Calculated properties

(001)-oriented NaCl-type sodium bromide surface, 6.0 Å thick film by DFT (r2SCAN) -> E_vac − E_CBM 1.75 eV; vs experiment: NaBr (Fm-3m): electron affinity = 0.4 eV (experimental parameter quoted from the review by Poole et al.)
Hf2ZrS3Se3, neutral selenium monovacancy (next to 1 Hf and 2 Zr) in a sheet, 27 atoms/cell by DFT-PBEsol -> E_vac − E_F 4.96 eV